DFT results

formula  space group  functional  result  measured
Re2P  Pnma, no. 62  r2SCAN  average volume per atom 13.6 A^3/atom  volume 13.62 Å³/atom (diffraction)
AlV4S8  F-43m  HSE06+D3  calculated band-gap energy 1.27 eV  -